ordered Sn₀.₅Si₀.₅O₂ in I4₁md, no. 109, +1.2% biaxial strain in the (001) plane by r²SCAN => average volume per atom 10.2 A^3/atom
ordered SnSe₀.₂₅Te₀.₇₅ in P4/mmm, no. 123, -3% biaxial strain in the (001) plane by GGA-PBEsol (remark: doubtful) => strain energy 27.12 meV/atom
CuPrO₂ in R3̄m, no. 166 by PET-OMat-S (machine-learned potential) => average volume per atom 17.8 A^3/atom [experiment: volume 17.34 Å³/atom (diffraction)]
Mg2ZrTiO6 in P4/mmm by LDA (VWN) => m_e* 0.27 m0